| compound | space group | case | method | remark | result | observed |
|---|---|---|---|---|---|---|
| ScCuCdP2 | P3m1 | - | DFT-r2SCAN | - | formation energy -0.72 eV/atom | - |
| PbGeTe2 | #166 | - | r²SCAN+rVV10 | - | density 7.35 g/cm³; cohesive energy 3.25 eV/atom | - |
| Rb6HgTe4 | #186 | - | r²SCAN+rVV10 | - | volume 43.4 Å³/atom | - |
| CuZnTlP4 | #22 | - | r²SCAN+rVV10 | - | volume 18.8 Å³/atom | - |
| BaB4O7 | Pnma | - | r²SCAN+rVV10 | - | formation energy -2.87 eV/atom | - |
| K2PdH8F12 | P-1 | - | r²SCAN+rVV10 | - | volume 12.0 Å³/atom | - |
| CaHgSn6 | #225 | - | DFT-r2SCAN | - | density 7.36 g/cm³; energy above competing phases 185 meV/atom; cohesive energy 2.80 eV/atom; states at Fermi level 0.46 per eV per atom | - |
| PtTe | P63/mmc | - | r²SCAN+rVV10 | - | density 12.39 g/cm³; energy above competing phases 184 meV/atom; cohesive energy 4.50 eV/atom; states at Fermi level 0.56 per eV per atom | - |
| KTa3O5F6 | #174 | - | a learned potential, harmonic, on a structure that the potential relaxed and DFT didn't | - | lowest optical phonon at Γ (negative if imaginary) by a learned potential -19 cm⁻¹; highest phonon at Γ without the LO shift by a learned potential 952 cm⁻¹; lowest phonon among the waves that double the cell (negative if imaginary) by a learned potential -36 cm⁻¹; most imaginary phonon (negative, or 0 if there is none) by a learned potential -36 cm⁻¹; top of the phonon spectrum by a learned potential 979 cm⁻¹ | - |
| LiSrSb | #62 | - | HSE06+D3 | - | computed band gap 1.06 eV | - |
| HfMoSi | F-43m | - | DFT-r2SCAN | - | share of sunlight that a flat surface absorbs 30 %; plasmonic quality −ε1/ε2 at 633 nm 1.21; reflectance at 633 nm 79 % | - |
| HgCd | #123 | - | PBEsol with the coupling to phonons | - | Sommerfeld coefficient γ 2.80 mJ/(mol K²) | - |
| zinc-blende ruthenium carbide | - | - | PBEsol, at 300 K with vibrations | - | volume at 300 K with vibrations by PBEsol 11.52 Å³ per atom | - |
| KAcO2 | #15 | - | DFT-r2SCAN | - | formation energy -2.77 eV/atom | - |
| cesium hexabromobismuthate(III) | #84 | - | r²SCAN+rVV10 | - | density 4.70 g/cm³; energy above competing phases -16 meV/atom; cohesive energy 3.01 eV/atom | - |
| RbReO3 | #221 | - | phonons alone in r²SCAN, at 300 K | - | mean free path of electrons at 300 K in r2SCAN 14.3 nm | - |
| GaHf2SbTe2 | #115 | - | DFT-PBEsol | - | phonon-limited resistivity at 300 K along the best direction 29.83 μΩ cm; ratio of the highest to the lowest resistivity by direction 3.09; phonon-limited resistivity at 77 K by Ziman's formula 6.73 μΩ cm; rise of the phonon-limited resistivity with temperature at 300 K 0.354 % per K; Drude lifetime of the electrons at 300 K 35.1 fs; plasma energy in PBEsol 1.90 eV | - |
| MgInP3O9 | #188 | - | r²SCAN, static, by perturbation theory | - | powder-averaged static d 0.16 pm/V; largest static d for like polarisations 0.23 pm/V | - |
| KAcSn2O6 | #155 | - | DFT-HSE06 | - | computed band gap 3.11 eV | - |
| scandium oxybromide | #59 | - | r²SCAN, of the electrons alone | - | birefringence 0.214; refractive index 1.943 | - |
| SrHI | P4/nmm | gap: HSE06, wavelength: 532, thickness: 500 | DFT-r2SCAN | - | computed Kane energy of the transition across the least direct gap 0.00 eV | - |
| Cs2SeCl6 | Fm-3m | - | r²SCAN+rVV10 with independent particles and HSE06's gap, where absorption reaches 1 per μm | by direct transitions alone, 0.22 eV above the indirect gap | photon energy at which absorption reaches 1 per μm 3.50 eV | - |
| Au4Pb | #87 | - | DFT-r2SCAN | - | magnetic moment 0.00 μB/atom | - |
| ThPtGe | #216 | - | DFT-r2SCAN | - | density 11.80 g/cm³; energy above competing phases 494 meV/atom; cohesive energy 5.86 eV/atom; states at Fermi level 0.07 per eV per atom | - |
| potassium tin tribromide | #63 | - | r²SCAN+rVV10 | - | volume 32.9 Å³/atom | - |
| InPb | #123 | - | DFT-r2SCAN | - | formation energy 0.02 eV/atom | InPb (alloy, Fm-3m): formation enthalpy = 2.594 kJ/mol (315 K, liquid tin solution calorimetry) |
| CsGeBrCl2 | #144 | - | r²SCAN+rVV10 | - | formation energy -1.48 eV/atom | - |
| YbAu | Pm-3m | - | PBEsol, quasi-harmonic to first order | - | mean linear thermal expansion at 300 K by PBEsol 16.2 10⁻⁶/K; mean linear thermal expansion from 300 to 1000 K by PBEsol 16.7 10⁻⁶/K; mean Grüneisen parameter at 300 K by PBEsol 1.88; thermal pressure coefficient at 300 K by PBEsol 3.66 MPa/K | - |
| PrPd6In6 | P6/mmm | - | r²SCAN+rVV10 | - | spin polarisation of the current, negative for the minority spin 0.0 %; root-mean-square Fermi velocity 4.66 10⁵ m/s; lowest plasma frequency of any direction 3.04 eV; resistivity times mean free path 21.5 10⁻¹⁶ Ω m²; resistivity times mean free path, along the best axis 17.3 10⁻¹⁶ Ω m²; resistivity times mean free path, along the worst axis 24.5 10⁻¹⁶ Ω m² | - |
| ZnAlSbSe | #31 | - | DFT-HSE06 | - | computed least direct gap 1.58 eV; density 4.64 g/cm³ | - |
| Ca2NiIrN2 | #136 | - | r²SCAN+rVV10 | - | share of sunlight that a flat surface absorbs 49 %; plasmonic quality −ε1/ε2 at 633 nm 0.08; reflectance at 633 nm 46 % | - |
| V2MoP | P42/mmc | - | DFT-r2SCAN | - | formation energy -0.56 eV/atom | - |